First-principles data

[PBEsol] B20 CoSi (P213), -2% uniaxial strain along [001]: volume per atom = 10.5 A^3/atom
[PBEsol] Ag2 Co5 Cu1 (P3m1, #156), -0.75% equibiaxial strain in (0001): volume per atom = 12.1 A^3/atom
[MACE-MPA-0 (machine-learned potential)] Ge1 N2 Sn1 (R-3m, #166): volume per atom = 13.5 A^3/atom
[PBEsol] Ca1 Pb1 (P4/mmm, #123): volume per atom = 28.7 A^3/atom
[SevenNet-0 (machine-learned potential)] rhombohedral BiFeO3 (R3c), +1.5% biaxial strain in the (0001) plane: volume per atom = 13.2 A^3/atom [measured: unstrained BiFeO3 (R3c): volume 12.48 Å³/atom (diffraction)]
[GFN1-xTB (tight binding)] Ge3 Si7 (Imm2, #44), P = 4 GPa: volume per atom = 21.7 A^3/atom
[r2SCAN] In2GaAlP4 (P-4m2), -1% biaxial strain in the (001) plane: volume per atom = 22.7 A^3/atom
[PBEsol] Ag1 Co2 Ni1 (P3m1, #156), +1% [0001] uniaxial strain: volume per atom = 12.2 A^3/atom